First-principles data

crystal  space group  theory  remark  computed band-gap energy [eV]  experiment
Sr4Sn5GeO16  Cm  r2SCANh  -  3.39  -
zinc antimonite (ZnSb2O4)  P42/mbc  HSE  -  3.65  -
K2SrCdSb2  Pmc21  HSE  -  0.87  -
MgSnAsP  I212121  r²SCAN  -  1.36  -
KHg(OCN)3  Pnma  HSE  -  4.78  -
Sm2B4O9  P-1  HSE  4f levels left out  7.23  -
ditellurium pentoxide (Te2O5)  P21  HSE  -  3.21  -
In2HfO5  Cmcm  r²SCAN  -  3.08  -
Y3InN2  P63/mmc  LDA  -  0.00  -
AgGaI4  I-4  r2SCAN+rVV10  -  2.64  -
ordered In0.5Al0.5N  Pna21  HSE  -  2.82  In0.5Al0.5N (alloy, wurtzite, P63mc): optical gap 2.56 eV (film, sputtered on sapphire, degenerate n-type 10^20-10^21 cm-3, Burstein-Moss shifted)
magnesium indium sulfide (MgIn2S4)  P4122  r2SCAN+rVV10  -  1.63  -
NaCaAs  P4/nmm  HSE  -  1.71  -
calcium nitride fluoride (Ca2NF)  I41/amd  HSE  -  2.81  -
ordered GaAs0.75P0.25  P-43m  r²SCAN  -  1.28  GaAs0.75P0.25 (alloy, F-43m): band gap 1.72 eV (film, photoluminescence)
Sb(BF4)F4  Cmcm  HSE  -  7.03  -